Ta2O5 (tantalum pentoxide) in Pbam, #55, +1% uniaxial deformation along [100] by r2SCAN meta-GGA → lattice parameter a 5.698 Å, b lattice parameter 11.96 Å, cell length c 3.576 Å, ρ 6.019 g/cm3, avg. NN distance rNN 1.863 Å, shortest O nearest-neighbour distance 1.818 Å; vs observed: unstrained Ta2O5 (phase not stated): density 8.2 g/cm³ (given as specific gravity)
MoN in P63/mmc, -1.5% biaxial strain in the (11-20) plane by r2SCAN meta-GGA → lattice parameter a 2.822 Å, cell length c 11.22 Å, ρ 9.319 g/cm3, avg. NN distance rNN 2.132 Å, shortest Mo nearest-neighbour distance 2.114 Å, longest center-to-vertex distance in the Mo coordination polyhedron 2.193 Å; vs observed: unstrained MoN (hexagonal): density 9.18 g/cm³ (theoretical density)
Ca2NCl (calcium nitride chloride) in R-3m, #166 by r2SCAN meta-GGA → lattice parameter a 3.656 Å, cell length c 19.74 Å, ρ 2.826 g/cm3, avg. NN distance rNN 2.569 Å; vs observed: a = 3.666, c = 19.711 Å
yttrium copper germanide Y2CuGe6 in Amm2, #38 by r2SCAN meta-GGA → lattice parameter a 4.090 Å, b lattice parameter 4.004 Å, cell length c 21.33 Å, ρ 6.437 g/cm3, avg. NN distance rNN 2.545 Å, shortest Ge nearest-neighbour distance 2.313 Å; vs observed: a = 4.107, b = 3.995, c = 20.937 Å (polycrystal, powder X-ray diffraction, on the paper's own axes)
kesterite-type CZTS by HSE06 hybrid DFT → lattice parameter a 5.448 Å, cell length c 10.87 Å, ρ 4.523 g/cm3, avg. NN distance rNN 2.343 Å, shortest Zn nearest-neighbour distance 2.351 Å, longest center-to-vertex distance in the Zn coordination polyhedron 2.351 Å; vs observed: a = 5.434, c = 10.838 Å (single crystal, off-stoichiometric, Cu/(Zn+Sn)=0.99, Zn/Sn=0.90), density 4.56 g/cm³ (kesterite)
Ti-Au compound TiAu4 in I4/m, #87, under biaxial strain of +2% in the (001) plane by r2SCAN meta-GGA → lattice parameter a 6.664 Å, cell length c 3.846 Å, ρ 16.25 g/cm3, avg. NN distance rNN 2.798 Å, shortest Au nearest-neighbour distance 2.791 Å, longest center-to-vertex distance in the Au coordination polyhedron 3.100 Å; vs observed: unstrained TiAu4 (D1a, I4/m): a = 6.46, c = 3.975 Å
LaYO3 in Imma, +1% biaxial strain in the (100) plane by HSE06 hybrid DFT → lattice parameter a 5.948 Å, b lattice parameter 8.762 Å, cell length c 5.966 Å, ρ 5.892 g/cm3, avg. NN distance rNN 2.269 Å, shortest La nearest-neighbour distance 2.334 Å
ZnBeSeTe in P3m1, #156 by HSE06 hybrid DFT → lattice parameter a 4.003 Å, cell length c 19.73 Å, ρ 5.111 g/cm3, avg. NN distance rNN 2.400 Å